DFT results

Task: estimate the HSE06 result for Cl6LaNa3 in R3, No. 146.
Answer: formation energy per atom -2.20 eV/atom

Task: estimate the r²SCAN result for AlCoNbRu in F-43m, No. 216.
Answer: net magnetic moment μ 0.25 Bohr magnetons per atom

Task: estimate the r²SCAN result for CaY3Al8 in R3m.
Answer: lattice parameter a 5.575 Å, lattice parameter c 27.22 Å, crystal density 3.553 g cm⁻³, mean nearest-neighbour distance 2.929 Å, minimum first-shell coordination distance d_min of Al 2.759 Å and maximum first-shell Al–neighbour separation r_max 2.801 Å

Task: estimate the HSE06+D3 result for InSiTe3 in P-31m, No. 162 (+1% equibiaxial strain in (0001)).
Answer: strain along the (0001) plane normal -0.543 %

Task: estimate the WC result for Cs2IrBr5 in P4/mmm.
Answer: DOS within ~0.2 eV of E_F 1.035 states/eV per atom

Task: estimate the HSE06 result for Co2GeMg2 in P4/mbm, No. 127 (remark: doubtful).
Answer: atomic volume 15.9 Å^3/atom

Q: What does SevenNet-0 (machine-learned potential) give for Hf4Mo3 in R-3m (on the lattice of Nb4Mo3)?
A: The C44 is 12.76 GPa, the ν_H is 0.475, the aggregate compressional wave velocity V_P is 3.980 km s⁻¹, the S-wave velocity of the polycrystalline material is 0.865 km s⁻¹ and the elastic-constant Debye temperature T_D is 114.1 K.

Task: estimate the PBEsol result for CaLa2O4 in Fd-3m, No. 227.
Answer: bulk elastic modulus 96 GPa

Task: estimate the HSE06 result for CoHf2N2 in I4/mmm, No. 139 (remark: doubtful).
Answer: net magnetic moment μ 0.15 Bohr magnetons per atom

Task: estimate the PBEsol result for CrV8 in I4/mmm, No. 139.
Answer: atomic volume 12.7 Å^3/atom

Q: What does HSE06 give for O8SnTi3 in Immm, No. 71?
A: The theoretical band gap is 3.44 eV.

Task: estimate the LDA result for C28H16N2 in C2/c, No. 15 (external pressure of 3 GPa).
Answer: atomic volume 8.2 Å^3/atom
When C28H16N2 (C2/c) at ambient pressure is measured, the volume is 10.38 Å³/atom (190 K, diffraction).

Q: What does r²SCAN give for PdNiGe2 in P21/m (at 12 GPa)?
A: The atomic volume is 13.7 Å^3/atom.

Q: What does r²SCAN give for FeHf3 in Pm-3n, No. 223 (remark: not the ground state)?
A: The net magnetic moment μ is 0.24 Bohr magnetons per atom.

Q: What does HSE06 give for CoSi2 in Pnnm, No. 58?
A: The DOS within ~0.2 eV of E_F is 0.209 states/eV per atom.

Q: What does PET-OMAD-S (machine-learned potential) give for CaMoO8Tl2W in R3m, No. 160 (remark: without LO-TO splitting)?
A: The highest phonon wavenumber at q = 0 (without LO–TO splitting) is 948 cm^-1.

Q: What does WC give for Cs2O4PTl in Imm2, No. 44?
A: The formation energy per atom is -1.94 eV/atom.

Q: What does rev-vdW-DF2 give for Zr2Sn3Se10 in C2/m (+1.6% uniaxial strain along [010])?
A: The atomic volume is 26.3 Å^3/atom.

Q: What does HSE06+D3(BJ) give for C4H9NO2Se in P-1, No. 2 (uniaxial [010] strain of -1%)?
A: The theoretical minimum direct band gap is 5.220 eV and the hole effective mass (harmonic mean over directions) is 2.558 m₀.

Q: What does rev-vdW-DF2 give for GaAl3As2P2 in Pm (-3% uniaxial strain along [010])?
A: The theoretical minimum direct band gap is 1.317 eV.

Q: What does r²SCAN give for YbI2 in Pnnm (remark: 4f levels left out)?
A: The Voigt–Reuss–Hill shear modulus is 11.33 GPa, the VRH-averaged elastic modulus E is 28.71 GPa, the ν_H is 0.267, the aggregate compressional wave velocity V_P is 2.467 km s⁻¹ and the S-wave velocity of the polycrystalline material is 1.391 km s⁻¹.

Task: estimate the r²SCAN result for F6GaSb in R-3, No. 148 (remark: doubtful: two programs disagree under PBEsol).
Answer: theoretical minimum direct band gap 4.548 eV

Task: estimate the LDA result for Cs2F4O2Te in I4/mmm, No. 139.
Answer: theoretical minimum direct band gap 3.201 eV

Q: What does PET-MAD-S 1.6 (machine-learned potential) give for WMo2IrO8 in P2/m?
A: The Voigt–Reuss–Hill shear modulus is 105.7 GPa, the VRH-averaged elastic modulus E is 277.7 GPa, the ν_H is 0.314, the aggregate compressional wave velocity V_P is 6.670 km s⁻¹, the S-wave velocity of the polycrystalline material is 3.471 km s⁻¹ and the elastic-constant Debye temperature T_D is 520.2 K.